Computed values

NbP (I4₁md), biaxially strained by -0.75% in the (110) plane by LDA => computed band gap 0.0 eV; vs measured: unstrained NbP (non-centrosymmetric tetragonal, I41md): band gap 0 eV (metallic, no gap)